Computed values

Cs<sub>2</sub>AgYCl<sub>6</sub> (Fm-3m, #225) by r²SCAN+rVV10 => mean atomic volume 30.0 Å^3/atom
Sb<sub>4</sub>TeSe<sub>5</sub> (P2<sub>1</sub>/c, #14) by r²SCAN+rVV10 => mean atomic volume 29.8 Å^3/atom
Cd<sub>4</sub>S<sub>3</sub>Cl<sub>2</sub> (I-4m2, #119) by r²SCAN+rVV10 => mean atomic volume 25.7 Å^3/atom
RbTaNb₂O₈ (Cmc2₁) by r²SCAN+rVV10 => mean atomic volume 15.5 Å^3/atom
Ni<sub>3</sub>Pt<sub>7</sub> (R-3m, #166) by r2SCAN => mean atomic volume 14.2 Å^3/atom
orthorhombic SiS2 (Ibam) by r2SCAN => mean atomic volume 26.6 Å^3/atom [measured: volume = 24.65 Å³/atom (diffraction)]
RaBa14Bi6In6UO42 (R-3) by r²SCANh => mean atomic volume 15.6 Å^3/atom
AlTa<sub>2</sub>O<sub>6</sub> (P4<sub>2</sub>/mnm, #136) by r2SCAN => mean atomic volume 10.7 Å^3/atom
Al<sub>5</sub>As<sub>3</sub>S<sub>3</sub> (P2<sub>1</sub>, #4) by r²SCAN+rVV10 => mean atomic volume 22.6 Å^3/atom
Ag<sub>2</sub>ScInS<sub>4</sub> (I-4, #82) by r²SCAN+rVV10 => mean atomic volume 24.1 Å^3/atom
Sr<sub>3</sub>BiCuTi<sub>3</sub>O<sub>12</sub> (Cc, #9) by r2SCAN => mean atomic volume 11.9 Å^3/atom
LiY9C6 (P-31m) by r2SCAN => mean atomic volume 21.7 Å^3/atom
Ti<sub>9</sub>S<sub>10</sub> (P6<sub>3</sub>/mmc, #194) by r²SCAN+rVV10 => mean atomic volume 15.4 Å^3/atom
Al31Bi2Sb15As16 (P1) by HSEsol => mean atomic volume 25.8 Å^3/atom
Sc<sub>2</sub>S<sub>3</sub> (discandium trisulfide) (C2/m, #12) by r²SCAN+D4 => mean atomic volume 21.2 Å^3/atom
CaGe<sub>3</sub> (Cmcm, #63) by r2SCAN => mean atomic volume 21.9 Å^3/atom
Ho<sub>5</sub>Mn<sub>2</sub>O<sub>12</sub> (C2/m, #12) by r²SCAN+U => mean atomic volume 12.4 Å^3/atom
MgTa<sub>2</sub>O<sub>6</sub> (magnesium ditantalate) (Pbcn, #60) by r2SCAN => mean atomic volume 11.3 Å^3/atom [measured: MgTa2O6 (P42/mnm): volume = 11.38 Å³/atom (diffraction)]
MgAu<sub>2</sub>HfO<sub>4</sub> (Pbcn, #60) by r2SCAN => mean atomic volume 13.5 Å^3/atom
CaNiSi (P4/nmm, #129) by r2SCAN => mean atomic volume 18.4 Å^3/atom
Fe<sub>9</sub>Al<sub>2</sub>B<sub>9</sub> (Cmcm, #63) by r2SCAN => mean atomic volume 8.6 Å^3/atom
In<sub>32</sub>Sn<sub>7</sub>TeS<sub>32</sub> (P1, #1) by HSEsol => mean atomic volume 26.4 Å^3/atom
BaBe2O3 (Fddd), no spin by r2SCAN => mean atomic volume 13.4 Å^3/atom
NaCl-type scandium(II) oxide by r2SCAN => mean atomic volume 10.9 Å^3/atom
Be<sub>2</sub>In<sub>3</sub>Al<sub>2</sub>Si<sub>2</sub>N<sub>9</sub> (Pna2<sub>1</sub>, #33) by r2SCAN => mean atomic volume 10.8 Å^3/atom
K<sub>4</sub>Zn<sub>5</sub>W<sub>6</sub>O<sub>25</sub> (R3, #146) by r2SCAN => mean atomic volume 20.9 Å^3/atom
LiCu<sub>2</sub>SbS<sub>4</sub> (I-42m, #121) by HSE06 => mean atomic volume 20.4 Å^3/atom
CeZnV2O8 (C2/m) by HSE06 => mean atomic volume 13.9 Å^3/atom
CdBe<sub>3</sub>Se<sub>4</sub> (I-42m, #121) by r²SCAN+rVV10 => mean atomic volume 19.5 Å^3/atom
VMoAl<sub>3</sub>Si (Pc, #7) by PBEsol => mean atomic volume 14.3 Å^3/atom
Sc2AlN3 (C2/m) by r2SCAN => mean atomic volume 11.3 Å^3/atom
PbSn3O8 (P-3m1) by r²SCAN+rVV10 => mean atomic volume 13.5 Å^3/atom